Calculated properties

Task: estimate the HSEsol result for the (100) Zr3Ni surface [Cmcm, no. 63] (8.0 Å film) (remark: doubtful: it includes the strain energy of another functional's geometry).
Answer: surface energy γ 1.97 J m-2

Task: estimate the r2SCAN result for Te substituting for As (site 4 of 5) in Ga7AlP3As5 [Cm] (1 in 10) (remark: doubtful).
Answer: substitution energy E_sub 1.44 eV

Q: What does HSE06 give for the (11-20) CsTlZn2Sb2 surface [P-3m1, no. 164] (9.0 Å film)?
A: The computed direct band gap is 1.183 eV.

Task: estimate the r2SCAN result for NbRu2Pt [P4/mmm, no. 123].
Answer: lattice parameter a 3.918 Å and lattice constant c 3.848 Å

Experimentally, bulk NiWO4 (monoclinic wolframite, P2/c) has a band gap of 3.0 eV (powder, 300 K, optical absorption).
Q: What does r2SCAN give for the (110) surface of NiWO4 [P2/c] (7.1 Å film) (remark: not the ground state)?
A: The computed bandgap energy is 1.61 eV.

Task: estimate the r2SCAN result for a neutral Ge vacancy (site 2 of 2) in Co2GeSi [R3] (32-atom cell, from the pure elements) (remark: doubtful: the cells may be in different spin or electronic states, so their differences needn't come from the stated change).
Answer: defect formation enthalpy ΔH_f 0.70 eV

Q: What does HSE06+D3 give for an ultrathin sheet of Sn2PtS6 [C2/m, no. 12] (1 layer)?
A: The m_e* is 0.70 m₀.

Task: estimate the HSE06 result for a substitutional palladium impurity at the cobalt site in CoNiAs [F-43m, no. 216] (1 in 8).
Answer: substitution energy E_sub -0.49 eV

Task: estimate the PBEsol result for the neutral gold vacancy (site 2 of 5) in MgMnAu14 [P4/mmm, no. 123] (32-atom cell).
Answer: D(E) averaged from about 0.4 eV below to about 0.4 eV above E_F 0.358 states/eV per atom, spin polarization near the Fermi level -16.04 %, net spin magnetisation per cell 9.015 μB and largest local spin magnetic moment μ_spin 4.201 μB

Task: estimate the vdW-DF-cx result for a neutral selenium-on-lead antisite in Li2PbGeSe4 [I-42m, no. 121] (32-atom cell, from the pure elements) (remark: doubtful: it includes the strain energy of another functional's geometry).
Answer: defect formation enthalpy ΔH_f 2.32 eV

Q: What does r2SCAN give for CaNi6As4 [P-6m2, no. 187]?
A: The lattice parameter a is 6.835 Å and the lattice constant c is 3.717 Å.

Q: What does N12 give for a substitutional chromium impurity at the tin site in Ti3Sn [Pm-3m, no. 221] (1 in 8)?
A: The substitution energy E_sub is 1.89 eV.